DFT results

crystal & space group & measured & theory & result \\
\hline
B2 ScRh & Pm-3m & formation enthalpy -189 kJ/mol, or -0.979 eV/atom & r²SCAN & formation energy -1.1 eV/atom \\
BaCuSi4O10 & P4/ncc & - & r²SCAN & electron mass (in the ab plane) 32 m_e \\